Within PET-MAD-S 1.6 (machine-learned potential), monoclinic Mo5W3 [P2/m] is found to have a lowest zone-center optical phonon frequency (negative if imaginary) of 108.0 1/cm. Within GGA-PBEsol, zincblende GaN [F-43m] (same cell size and shape as AlN) is found to have an ε(0) of 9.3. As measured, unstrained GaN (zincblende, F-43m) has a static permittivity of 9.4 (300 K). monoclinic HfN6VZr4 [Pm] was studied in MACE-MPA-0 (machine-learned potential), where its enthalpy of formation equals -1.61 eV atom⁻¹. tetragonal MnTe2Zn [P-4m2] ((001) plane strained biaxially by +0.75%) was studied in MACE-MPA-0 (machine-learned potential), where its volume equals 31.4 Å^3/atom. rhombohedral CdS2Zn [R3m] was studied in GW (G₀W₀@PBEsol), where its computed smallest direct gap equals 2.352 eV. Within GFN1-xTB (tight binding), GaAs [Pa-3] (on the lattice of InAs) is found to have a B0 of 36 GPa. When unstrained GaAs (zincblende, F-43m) is measured, the bulk modulus is 75.5 GPa (300 K). ReSSe [P-6m2] was studied in r2SCAN+rVV10, where its mean density of states in a window of roughly ±0.2 eV centred on EF equals 0.835 states/eV per atom. Within GGA-PBEsol, orthorhombic AlCuGa [Pmmm] is found to have a computed energy band gap of 0.00 eV. Within PET-OMat-S (machine-learned potential), monoclinic AgAlAsCo [Pm] is found to have a B0 of 99 GPa. Within DFT-LDA, tetragonal Co6TiW [P4/mmm] is found to have a mean density of states in a window of roughly ±0.2 eV centred on EF of 1.028 states/eV per atom. rhombohedral NNa2NbO6 [R32] (at a pressure of 7.5 GPa) was studied in SevenNet-l3i5 (machine-learned potential), where its volume equals 12.3 Å^3/atom. Within PET-OMAD-S (machine-learned potential), tetragonal BCu2GaTe4 [I-4] is found to have a volume of 24.1 Å^3/atom. demicheleite-(Br) (BiSBr) [Pnma] (+3% biaxial strain in the (100) plane) was studied in HSE06@PBE, where its computed energy band gap equals 2.52 eV. When unstrained BiSBr (Pnma) is measured, the band gap is 1.95 eV (experimental value quoted from Springer Materials). 1T-HfS2 [P-3m1] was studied in GW (G₀W₀@PBE), where its computed smallest direct gap equals 2.885 eV. YCrO3 [Pnma] (spins alternating (110) planes) was studied in GGA-PBE, where its density ρ equals 5.651 g cm⁻³ and its mean distance to the closest neighbouring atom equals 2.043 Å. In experiments on YCrO3 (Pnma), the density is 5780 kg/m³. Within GGA-PBE, SrHg [Pm-3m] is found to have an enthalpy of formation of -0.55 eV atom⁻¹. orthorhombic FeO4Ti [C222] was studied in PET-OMat-S (machine-learned potential), where its volume equals 11.7 Å^3/atom. rhombohedral AlGa2O6Sc [R3] (shear strain of +1.2% between the [11-20] and [1-100] directions) was studied in MACE-MPA-0 (machine-learned potential), where its strain energy equals 0.426 meV per atom and its shear stress τ equals 1.126 GPa. Within HSEsol, cubic GeMgSr [F-43m] (same cell size and shape as CaMgGe) is found to have a computed energy band gap of 1.31 eV. B20 CoGe [P213] was studied in MACE-MPA-0 (machine-learned potential) (remark: without LO-TO splitting), where its highest optical phonon frequency at Γ equals 277 1/cm. Within r²SCAN, monoclinic Ni2PtRuSi4 [Pm] ((001) plane strained biaxially by +0.8%) is found to have a mean density of states in a window of roughly ±0.2 eV centred on EF of 0.283 states/eV per atom, a strain energy of 1.598 meV per atom and an average of the two in-plane principal stresses (tension taken as positive) of 2.436 GPa. melilite-type Ba2Ge2O7Zn was studied in DFT-LDA, where its harmonic mean of the directional hole effective masses equals 3.045 m₀. Within GGA-PBEsol, tetragonal CdO2Zn [P-4m2] is found to have a volume of 13.8 Å^3/atom. Within r²SCAN, Ta2W2GeSi7 [Imm2] is found to have a volume of 14.1 Å^3/atom. Within PET-OMAD-S (machine-learned potential), Cd4ZnO5 [R-3m] (-0.8% biaxial strain in the (0001) plane) is found to have a strain energy of 1.059 meV per atom and an average of the two in-plane principal stresses (tension taken as positive) of -1.748 GPa. SiO2 [P6222] was studied in GGA-PBEsol, where its volume equals 13.8 Å^3/atom. When it is measured, the volume is 13.23 Å³/atom (diffraction). TiSiO4 [F-43m] was studied in GGA-PBE, where its volume equals 20.9 Å^3/atom. tetragonal NbO4W [I-4m2] was studied in GGA-PBEsol, where its mean density of states in a window of roughly ±0.2 eV centred on EF equals 0.245 states/eV per atom. Within PET-MAD-S 1.6 (machine-learned potential), monoclinic AlAs3In4N2 [C2] (remark: without LO-TO splitting) is found to have a highest optical phonon frequency at Γ of 604 1/cm. Within MACE-MPA-0 (machine-learned potential), Pt2NiPdGe2Si2 [Pm] is found to have a volume of 15.2 Å^3/atom. Within GGA-PBEsol, reidite (O4SiZr) ((100) plane strained biaxially by -2%) is found to have a harmonic mean of the directional hole effective masses of 1.290 m₀, a strain energy of 10.60 meV per atom and an average of the two in-plane principal stresses (tension taken as positive) of -8.552 GPa. Within GGA-PBEsol, orthorhombic Cd4HgS5 [Imm2] ((001) plane strained biaxially by +1%) is found to have a lowest zone-center optical phonon frequency (negative if imaginary) of 29.43 1/cm.